DFT results

Within r2SCAN meta-GGA, a neutral Sc-on-Ga antisite (site 1 of 2) in Sc3InGa2N6 (space group Cm) (24-atom cell) is found to have a calculated largest spacing between adjacent energy levels near the Fermi level of 1.582 eV and a calculated energy separation between the highest filled and lowest empty states of 1.582 eV.
Experimentally, Mg0.25Zn0.75O (alloy, wurtzite, P63mc) has a band gap of 3.8 eV (film, 300 K, optical absorption). Within HSE06@PBE, MgO4Zn3 (space group P3m1) is found to have a calculated largest spacing between adjacent energy levels near the Fermi level of 2.966 eV and a calculated energy separation between the highest filled and lowest empty states of 2.966 eV.